Calculated properties

With r2SCAN meta-GGA, we obtain for Hf5C4O [R-3m] (-1% uniaxial strain along [11-20]) a calculated band-gap energy of 0.00 eV.
Calculations on Pr2Zr2O5S2 [I4/mmm] (at 7.5 GPa) with PBEsol+SOC yield a calculated band-gap energy of 0.00 eV.
With r2SCAN meta-GGA, we obtain for HfZrPtS6 [Cm] a calculated band-gap energy of 1.35 eV.
With HSE06 hybrid DFT, we obtain for Pd2Ni2GeTi [P4mm] a calculated band-gap energy of 0.00 eV.
With rSCAN, we obtain for Hf3Pt4 [I4/mmm] a calculated band-gap energy of 0.00 eV.
With DFT (PBEsol), we obtain for hexagonal La2O3 [P-3m1] (+2% uniaxial strain along [11-20]) a calculated band-gap energy of 3.71 eV. Experiment gives unstrained La2O3 (P-3m1) a band gap of 6.0 eV (indirect, approximate).
Calculations on VCrPt6 [P4/mmm] (+1.5% biaxial strain in the (001) plane) with DFT-LDA yield a calculated band-gap energy of 0.00 eV.
With HSE06 hybrid DFT, we obtain for GdNbO4 [I41/a] (+2.4% biaxial strain in the (001) plane, other dimensions held) a calculated band-gap energy of 5.44 eV. In the lab, unstrained GdNbO4 (monoclinic fergusonite, C2/c) shows a band gap of 4.93 eV (powder, UV-vis diffuse reflectance).
Calculations on WGa8 [I4/mmm] with HSE06 hybrid DFT yield a calculated band-gap energy of 0.00 eV.
Calculations on InAl2B2As5 [P1] (Cm order with 37% unlike pairs) with HSE06 hybrid DFT yield a calculated band-gap energy of 0.83 eV.
With HLE17, we obtain for PbZn5S5Se [P3m1] a calculated band-gap energy of 1.47 eV.
Calculations on Al3In3Se2S4 [P1] with evGW0@r2SCAN yield a calculated band-gap energy of 0.73 eV.
With HSE12, we obtain for Ca2CoNi3 [C2/m] (+2.4% uniaxial strain along [010]) a calculated band-gap energy of 0.00 eV.
Calculations on CuFeS2 [I-4] (+4.5% uniaxial strain along [001]) with optB88-vdW yield a calculated band-gap energy of 0.00 eV. Experimentally, unstrained CuFeS2 (chalcopyrite, I-42d) has a band gap of 0.53 eV (298 K).
Calculations on Fe2B [I4/mcm] (-1.2% biaxial strain in the (001) plane) with DFT (PBEsol) yield a calculated band-gap energy of 0.00 eV. Measurements on unstrained Fe2B (I4/mcm) find a band gap of 0 eV (a metal, no gap).
Calculations on Na3Sc3Ga2N6 [P-6] with HSE06 hybrid DFT yield a calculated band-gap energy of 0.76 eV.
With HSE06 hybrid DFT, we obtain for Cr2OSeBr2 [Pmmn] (at 1 GPa) a calculated band-gap energy of 1.20 eV.
Calculations on NiV2Si2 [P4/mbm] with DFT (PBEsol) yield a calculated band-gap energy of 0.00 eV.
Calculations on Hg3ZnSe4 [Amm2] with WC yield a calculated band-gap energy of 0.00 eV.
With HSE06 hybrid DFT, we obtain for GaAl5P5As [P3m1] (-3.6% biaxial strain in the (0001) plane, other dimensions held) a calculated band-gap energy of 1.53 eV.
With HSE06 hybrid DFT, we obtain for Cu2HgTiS4 [I-42m] a calculated band-gap energy of 1.27 eV.
Calculations on thortveitite-type Sc2Ge2O7 with HSE06 hybrid DFT yield a calculated band-gap energy of 6.29 eV.
With HSE06 hybrid DFT, we obtain for Gd2S3-type Sc2O3 a calculated band-gap energy of 4.03 eV. Experimentally, Sc2O3 (Ia-3) has a band gap of 5.7 eV.
Calculations on Pb2CdSnTe4 [R3m] with r2SCAN meta-GGA yield a calculated band-gap energy of 0.35 eV.
Calculations on MnPdSeS3 [Cm] (on the lattice of MnNiSeS3) with HSE06 hybrid DFT yield a calculated band-gap energy of 0.00 eV.
Calculations on VIr3 [Pm-3m] (at 2 GPa) with HSE06 hybrid DFT yield a calculated band-gap energy of 0.00 eV.
With r2SCAN+SOC, we obtain for MgCu2Zn6 [C2/m] (on the lattice of MgAu2Zn6) a calculated band-gap energy of 0.00 eV.
With DFT (PBEsol), we obtain for Pd7Cd [Fm-3m] (-2.4% biaxial strain in the (110) plane) a calculated band-gap energy of 0.00 eV.
With HSE06 hybrid DFT, we obtain for BaNiCl6 [R-3m] (at 4 GPa) a calculated band-gap energy of 0.81 eV.
Calculations on MoCoPt2 [Pmm2] (spins up-down-up-down) with HSE06 hybrid DFT yield a calculated band-gap energy of 0.00 eV.
With evGW0@r2SCAN, we obtain for Sr3ZrTi2O9 [P-3m1] (on the lattice of Ba3ZrTi2O9) a calculated band-gap energy of 4.14 eV.
With HSE06 hybrid DFT, we obtain for LaInH6 [R-3m] a calculated band-gap energy of 0.00 eV.